Mg2Hg2SeTe3 (space group R3m) by MACE-MPA-0 (machine-learned potential) => bulk modulus K 35 GPa
Cu2CdSiSe2Te2 (space group C2), -2% [001] uniaxial strain by hybrid DFT (HSE06) => computed energy gap 1.40 eV
Ag2CuAu2 (space group I4mm) by DFT (r2SCAN) => atomic volume 16.2 A^3/atom
Ni2In (space group Fd-3m) by DFT (PBEsol) => atomic volume 13.4 A^3/atom; vs observed: Ni2In (P63/mmc): volume = 12.97 Å³/atom (diffraction)
W3MoO12 (space group Pmmm), (010)-plane biaxial strain: +1.6%, cell clamped out of plane by PET-MAD-S 1.6 (machine-learned potential) => E_strain 10.61 meV/atom, average in-plane stress (σxx + σyy)/2 (tensile > 0) 7.548 GPa
Hf4TiSSe9 (space group Cm) by r²SCAN+D3(BJ) => directional harmonic mean hole mass ⟨1/mh*⟩⁻¹ 0.257 m_e
SrSbS4 (space group P-1), (001) biaxial strain, ε = -1.5% by DFT (PBEsol) => directional harmonic mean hole mass ⟨1/mh*⟩⁻¹ 0.911 m_e, E_strain 1.972 meV/atom, average in-plane stress (σxx + σyy)/2 (tensile > 0) -0.817 GPa
PtGe6Se3Te4 (space group R3m) by rev-vdW-DF2 => electronic density of states near the Fermi level (within about 0.4 eV) 0.299 states/eV per atom
Mn3FeAl4 (space group P4/mmm) by DFT (LDA) => ΔHf -0.23 eV per atom
Ta2W3 (space group R-3m), -4.5% [0001] uniaxial strain by DFT (r2SCAN) => lattice parameter a 4.618 Å, length of lattice vector c 13.30 Å, calculated density 18.53 g cm⁻³, nearest-neighbor distance averaged over all atoms 2.650 Å, shortest bond length from Ta to its first coordination sphere 2.660 Å, distance from Ta to its farthest first-shell neighbor 2.820 Å
MnCo2Sn (space group Fm-3m) by OFR2 => ΔHf -0.16 eV per atom; vs observed: formation enthalpy = -62.41 kJ/mol (powder, 298 K, high-temperature direct synthesis calorimetry)
Hf3Nb3Ir2 (space group Pmm2) by DFT (LDA) => computed energy gap 0.00 eV
TiAu2 (space group P6/mmm) by DFT (r2SCAN) (remark: without LO-TO splitting) => top zone-centre optical mode 170 1/cm
TaV3O8 (space group R-3), using the TaIr3O8 cell parameters by DFT (r2SCAN) => electronic density of states near the Fermi level (within about 0.4 eV) 0.339 states/eV per atom, spin polarization P close to the Fermi level 99.98 %, G_Hill 48.50 GPa, polycrystalline Young's modulus (Hill) 135.5 GPa, single-crystal elastic constant C11 329.9 GPa, single-crystal elastic constant C12 189.2 GPa
CaRuIn (space group Pnma) by MACE-MPA-0 (machine-learned potential) => softest optical mode frequency at q = 0 (negative if unstable) 51.33 1/cm
ScRh3B (space group Pm-3m) by hybrid DFT (HSE06) => electronic density of states near the Fermi level (within about 0.2 eV) 0.488 states/eV per atom
Fe5Co6In (space group Immm), (001) biaxial strain, ε = -0.8% by DFT (PBEsol) => distance from Fe to its farthest first-shell neighbor 2.853 Å, out-of-plane strain normal to (001) 0.594 %
LiLa2O3H (space group Immm) by WC => ΔHf -2.73 eV per atom
bcc Pb, -0.5% [001] uniaxial strain by MEAM (force field) => E_strain 0.043 meV/atom, tension-positive uniaxial stress -0.100 GPa
Sn3Si6C (space group Imm2), (001) biaxial strain, ε = +1% by DFT (PBEsol) (remark: doubtful: the k-mesh, or the interpolation on it, may be too coarse) => electronic density of states near the Fermi level (within about 0.2 eV) 0.135 states/eV per atom
As2SSe2 (space group C2/m), at p = 2 GPa by MN12-SX (remark: doubtful) => strong optical absorption onset E_onset at 10 μm⁻¹ 1.656 eV, extinction coefficient at 589 nm 1.260
CeCu3B (space group Pm-3m), using the CeRh3B cell parameters by DFT (LDA) (remark: doubtful) => net magnetization 0.20 Bohr magnetons per atom
Cs2SiH6 (space group Fm-3m), -1% uniaxial strain along [001] by HSE06+BSE => lowest direct exciton binding energy 0.770 eV, 589 nm refractive index with excitonic contributions included 1.949
Ta8Cd (space group I4/mmm) by DFT (r2SCAN) => electronic density of states near the Fermi level (within about 0.2 eV) 0.829 states/eV per atom